tetragonal Al5 Pd1 Tb1 (P4/mmm, tetragonal) by LDA+U => net magnetic moment μ 0.87 μB per atom
Nb3CoNi2Si3 (P3m1) by GGA-PBEsol => formation energy from the elements -0.26 eV atom⁻¹
rhombohedral Hf1 O6 Ta1 V2 (R3, rhombohedral), in the unit cell of TiTaV2O6 by WC => DOS near EF (about ±0.2 eV) 0.590 states/eV per atom, spin polarisation in the vicinity of the Fermi level 34.07 %, largest atomic spin magnetic moment 1.900 μ_B
tetragonal As1 Sb1 Se1 (P4/nmm, tetragonal) by WC => calculated energy band gap 0.00 eV
orthorhombic Co1 In2 (Fddd, orthorhombic), 2.5 GPa by PET-OMat-S (machine-learned potential) => atomic volume 18.1 Å^3/atom [measured: Co1 In2 (Fddd) at ambient pressure: volume = 18.46 Å³/atom (diffraction)]
cubic germanium disulfide (GeS2) (Pa-3, cubic) by r²SCAN+D3(BJ) => DOS near EF (about ±0.4 eV) 0.313 states/eV per atom, ΔE (vs. P3121 phase) 340.1 meV atom⁻¹
monoclinic Ag1 Co4 Rh3 (Cm, monoclinic) by GGA-PBEsol => ρ 10.82 g/cc, mean nearest-neighbour distance 2.480 Å, lattice parameter along the a axis 9.689 Å, unit cell dimension b 2.643 Å, cell length c 8.930 Å, β (conventional cell) 118.9 °
tetragonal Hf1 Ni1 Pt2 (I4/mmm, tetragonal) by HISS => DOS near EF (about ±0.2 eV) 0.274 states/eV per atom, mean Fermi speed 6.871 10⁵ m/s
rhombohedral Li1 O6 Pb2 Sc1 (R3, rhombohedral) by MACE-MPA-0 (machine-learned potential) (remark: without LO-TO splitting) => highest optical phonon frequency at Γ 599 cm⁻¹
Fe2Si8As3P5 (P1), P1 order with 42% unlike pairs by GGA-PBEsol => formation energy from the elements -0.28 eV atom⁻¹
Sr2AuAsO6 (C2/m), +0.75% biaxial strain in the (010) plane by GGA-PBEsol => strain energy Es 0.801 meV atom⁻¹, average in-plane stress (tensile positive) 1.535 GPa
IrHgS4 (P2/m) by r²SCAN => atomic volume 19.7 Å^3/atom
Sn4Pb2S3Te3 (P2/m) by vdW-DF2 => atomic volume 33.9 Å^3/atom
2H-WTe2 (P63/mmc), -0.75% uniaxial strain along [11-20] by r²SCAN+rVV10 => mean lateral strain ε_lat 0.152 %
CdIn4P4S (R3m), -1% biaxial strain in the (0001) plane by GGA-PBEsol => calculated smallest valence-to-conduction band gap at the same k-point 0.468 eV
monoclinic F7 Na3 Ru1 (Cm, monoclinic), in the unit cell of Ag3RuF7 by GGA-PBEsol => largest atomic spin magnetic moment 1.255 μ_B
tetragonal Al1 Co1 Cu3 (I4mm, tetragonal) by WC => net magnetic moment μ 0.26 μB per atom
rhombohedral Cu1 La2 O6 Pd1 (R-3, rhombohedral), under biaxial strain of +2% in the (0001) plane by GGA-PBEsol => atomic volume 12.3 Å^3/atom
orthorhombic Ca1 P2 Sr1 Zn1 (Cmc2_1, orthorhombic), under biaxial strain of -3% in the (001) plane by HLE17 => calculated smallest valence-to-conduction band gap at the same k-point 1.680 eV
monoclinic In2 Mg1 S2 Se2 (C2, monoclinic) by WC => calculated energy band gap 1.25 eV
trigonal Se4 Ta1 Te2 Ti2 (P3m1, trigonal) by rev-vdW-DF2 => atomic volume 24.2 Å^3/atom
trigonal Br6 Sb1 Sn1 Tl1 (P312, trigonal), under biaxial strain of -3.6% in the (0001) plane by DD-r²SCANH => calculated energy band gap 3.22 eV
monoclinic Mg1 S2 Sc2 Se2 (C2, monoclinic) by DFT-LDA => formation energy from the elements -1.56 eV atom⁻¹
tetragonal Mo8 Nb1 (I4/mmm, tetragonal) by HSE => calculated energy band gap 0.00 eV